| Compound | Space group | experiment | Functional | Average volume per atom [A^3/atom] |
|---|---|---|---|---|
| beta-cuprous iodide | P-3m1, trigonal | CuI (F-43m): volume 29.08 Å³/atom (diffraction) | r²SCAN+D3(BJ) | 26.1 |